* Ti3Mo2Si2C7 [R3m], -0.75% biaxial strain in the (0001) plane: SevenNet-0 (machine-learned potential) (remark: without LO-TO splitting) top zone-centre optical mode 785 cm^-1
* FScSe [C2/m, #12], at the lattice parameters of InSeF: HSE06+D3(BJ) computed Eg^dir 3.501 eV
* O9W2Y2 [P-1, #2]: HISS computed Eg^dir 5.129 eV
* YScAu4 [C2/m]: PET-OMat-S (machine-learned potential) bulk modulus B 106 GPa
* alpha-Zr: TM cell volume per atom 23.1 A^3/atom [lab value: volume = 23.28 Å³/atom (diffraction)]
* Br3Sb [P-1, #2], pressure: 3 GPa: r2SCAN+D3(BJ) cell volume per atom 29.5 A^3/atom [lab value: Br3Sb (P212121) at ambient pressure: volume = 34.39 Å³/atom (diffraction)]
* Mg2Cd3S5 [R3m], -0.75% biaxial strain in the (0001) plane: r2SCAN cell volume per atom 24.1 A^3/atom
* MgNi4Zr [F-43m, #216]: LDA density of electronic states g(E) within roughly 0.2 eV on either side of the Fermi level 0.559 states/eV per atom
* AuIn2Ni [R3m, #160]: OFR2 (remark: doubtful: it includes the strain energy of another functional's geometry) formation energy from the elements 0.08 eV per atom
* In3Sc2Se6Y [C2/m, #12]: PBEsol (remark: without LO-TO splitting) top zone-centre optical mode 250 cm^-1
* Be2Se4TeZn3 [R3m, #160], -1% biaxial strain parallel to (11-20): PBEsol strain energy per atom 1.775 meV/atom, mean in-plane stress σ∥ (positive = tensile) -1.350 GPa
* C5NbVW3 [P3m1, #156]: HISS computed electronic band gap 0.00 eV